First-principles data

With N12-SX, we obtain for rhombohedral AuCu$_3$S$_2$ (space group R32, no. 155) a computed smallest direct gap of 2.237 eV.

With TM, we obtain for cubic CdPtVLi (space group F$\bar{4}$3m, no. 216) a computed smallest direct gap of 0.526 eV.

Calculations on Zr5SSe9 (space group P3m1) (at 4.5 GPa) with HSE06+D3 yield a computed smallest direct gap of 1.302 eV.

Calculations on tetragonal BaNaTeF (space group P4/nmm, no. 129) with GGA-PBEsol yield a computed smallest direct gap of 2.596 eV.

With GW (G₀W₀@r²SCAN), we obtain for monoclinic MgSr$_3$Ba$_4$Ge$_4$ (space group Pm, no. 6) (at the lattice parameters of Ba$_4$Sr$_3$MgSi$_4$) a computed smallest direct gap of 0.453 eV.

With r²SCANh, we obtain for trigonal Hg$_2$CdMgSe$_4$ (space group P3m1, no. 156) (biaxial ε$_∥$ = -1%, (0001) plane) a computed smallest direct gap of 0.592 eV.

With DFT-LDA, we obtain for wurtzite aluminum monophosphide (space group P6$_3$mc, no. 186) (biaxial ε$_∥$ = -1.5%, (0001) plane) a computed smallest direct gap of 2.591 eV. Experiment gives unstrained AlP (zincblende, F-43m) a smallest direct gap of 3.63 eV (4 K, optical).

Calculations on monoclinic ZnAg$_2$SiS$_2$Te$_2$ (space group C2, no. 5) with HSE yield a computed smallest direct gap of 1.660 eV and a median energy of the optical transitions of 5.504 eV.

With B3LYP, we obtain for monoclinic NbCuO$_3$ (space group C2/m, no. 12) (uniaxial strain ∥ [001]: +1.5%) a computed smallest direct gap of 2.698 eV. Experimentally, unstrained NbCuO3 (C2/m) has a smallest direct gap of 2.09 eV (powder, diffuse reflectance).

With PBEsol+D3, we obtain for tetragonal MgCaRb$_2$Sb$_2$ (space group P$\bar{4}$m2, no. 115) (uniaxial strain ∥ [001]: -0.5%) a computed smallest direct gap of 1.185 eV.

With GW (G₀W₀@HSE06), we obtain for rhombohedral BiRbCl$_6$ (space group R$\bar{3}$m, no. 166) (at the lattice parameters of CsBiCl$_6$) a computed smallest direct gap of 3.676 eV.

Calculations on monoclinic Sn$_2$CdO$_2$Cl$_2$ (space group C2/m, no. 12) with DD-r²SCANH yield a computed smallest direct gap of 3.725 eV.

With B3LYP, we obtain for cubic barium metatitanate (space group Pm$\bar{3}$m, no. 221) a computed smallest direct gap of 3.618 eV. Experimentally, it has a band gap of 3.41 eV (thermal gap from high-temperature equilibrium conductivity (above 600 C), conductivity minimum vs PO2).

With HSE12, we obtain for monoclinic XeC$_2$O$_4$F$_2$ (space group C2/m, no. 12) (biaxial ε$_∥$ = -4.5%, (100) plane) a computed smallest direct gap of 5.330 eV.

Calculations on Al2O3 (space group P63/mmc) with LDA+U yield a computed smallest direct gap of 4.487 eV. As measured, Al2O3 (α, R-3c) has a band gap of 8.8 eV (300 K).

Calculations on CdAlH5 (space group Immm) with HSE12 yield a computed smallest direct gap of 2.128 eV.